First-principles data

With DFT (LDA), we obtain for the (001) surface of Rb2CuCl2Br2 (Cmce) (10.7 Å film) a calculated band gap of 0.50 eV. When bulk Rb2CuCl2Br2 (Cmce) is measured, the optical gap is 1.88 eV (powder, called the band gap by the source).

With WC, we obtain for the NaBeP (100) surface (No. 129) (11.2 Å film) an electron affinity of 2.28 eV.

Calculations on a slab cut parallel to the (001) plane of MgRhZn (about 14 Å thick (on the ordered crystal's own axes)) with DFT-PBEsol yield a density of states within about 0.2 eV of the Fermi level of 0.475 states/eV per atom.

Calculations on YRhPdIn (No. 216) with DFT (r2SCAN) yield a density of states within about 0.4 eV of the Fermi level of 0.595 states/eV per atom.

With r2SCAN+SOC, we obtain for the α-LiBi (110) surface (11.8 Å film) a work function of 3.85 eV.

Calculations on Sr4Al2Ge2AsP (Pm) with DFT (r2SCAN) yield a volume of 29.3 Å³/atom.

Calculations on Ti₂TaCo₃ (No. 123) with hybrid DFT (HSE06) (remark: doubtful: it includes the strain energy of another functional's geometry) yield an energy of formation of -0.02 eV/atom.

With hybrid DFT (HSE06), we obtain for a neutral vacancy on the Rb sublattice (VRb) in CsRbSb₂S₄ (No. 5) (32-atom cell) a calculated widest gap near the Fermi level of 2.441 eV and a calculated gap between filled and empty levels of 0.000 eV.

Calculations on a F atom occupying an O lattice site (FO) in H₄CrO₂Cl₂ (No. 12) (1 in 6) with DFT-PBEsol (remark: not the ground state; doubtful: the cell's symmetry or starting geometry may have kept it from a lower structure) yield a largest spin moment on one atom of 3.517 μB.

With DFT (r2SCAN), we obtain for Hf₈FeCoZn₂ (No. 139) a volume of 18.6 Å³/atom.

Calculations on the BaV₂F₆ (11-20) surface (No. 162) (5.5 Å film) with HISS (remark: not the ground state) yield a calculated band gap of 3.83 eV.

Calculations on a neutral Zn-on-Sn antisite in MgSnZn2O4 (Cm) (32-atom cell) with DFT (r2SCAN) yield a mean outward shift of the defect site's first shell of neighbours of -0.076 Å and a largest shift of a host atom of 0.944 Å.

Calculations on a Sn atom occupying a Ge lattice site (SnGe) (9-fold site) in WCoGe (No. 157) (1 in 9) with MACE-MPA-0 (machine-learned potential) yield a substitution energy of 1.05 eV.

With hybrid DFT (HSE06), we obtain for a Bi atom occupying an Ag lattice site (BiAg) in alpha′-Ag₃In (No. 221) (1 in 24) (remark: doubtful) a substitution energy of 0.63 eV.

With hybrid DFT (HSE06), we obtain for the (0001) surface of In2Te (P-3m1) (22.1 Å film) a calculated band gap of 0.00 eV.

Calculations on RuW₃Ni₂Cu₂Al₈ (No. 69) with DFT-PBEsol yield a bulk modulus of 170 GPa.

With hybrid DFT (HSE06), we obtain for the perovskite YRuO₃ (100) surface (8.7 Å film) (remark: doubtful: it includes the strain energy of another functional's geometry) a surface energy of 1.58 J/m2.

Calculations on a Mn atom occupying a Ti lattice site (MnTi) in α-TiCr₂ (1 in 8) with DFT-PBEsol yield a density of states within about 0.4 eV of the Fermi level of 0.787 states/eV per atom, a spin polarisation near the Fermi level of 14.16 %, a net spin moment of the cell of 1.342 μB and a largest spin moment on one atom of 2.011 μB.

With N12, we obtain for the CaMgNi₂In₄ (010) surface (No. 38) (6.3 Å film) a work function of 3.45 eV.

With DFT (LDA), we obtain for the (010) surface of IrPTe (Pmn21) (14.7 Å film) (remark: doubtful: it includes the strain energy of another functional's geometry) a surface energy of 1.64 J/m2.

Calculations on the Mg₂PdAu₈ (110) surface (No. 12) (11.6 Å film) with DFT-PBEsol yield a density of states within about 0.2 eV of the Fermi level of 0.311 states/eV per atom.

With DFT (r2SCAN), we obtain for a Fe atom occupying a Sc lattice site (FeSc) in Sc₄C₃ (No. 220) (1 in 16) a substitution energy of 2.54 eV.

With DFT (r2SCAN), we obtain for CrPd₅Te (No. 123) (remark: not the ground state) a density of states within about 0.4 eV of the Fermi level of 0.761 states/eV per atom, a spin polarisation near the Fermi level of 61.55 % and a largest spin moment on one atom of 3.682 μB.

Calculations on Lu₂PdPtSi₂ (No. 7) with PET-MAD-S 1.6 (machine-learned potential) yield a shear modulus (Hill average) of 35.36 GPa, a Young's modulus (Hill average) of 96.15 GPa, a highest zone-centre vibration of the computed cell of 360.5 cm⁻¹, an energy of mixing from LuPtSi and LuPdSi in the I41md structure of -0.074 meV/atom, a Poisson's ratio (Hill average) of 0.360 and a longitudinal speed of sound in a polycrystal of 3.951 km/s.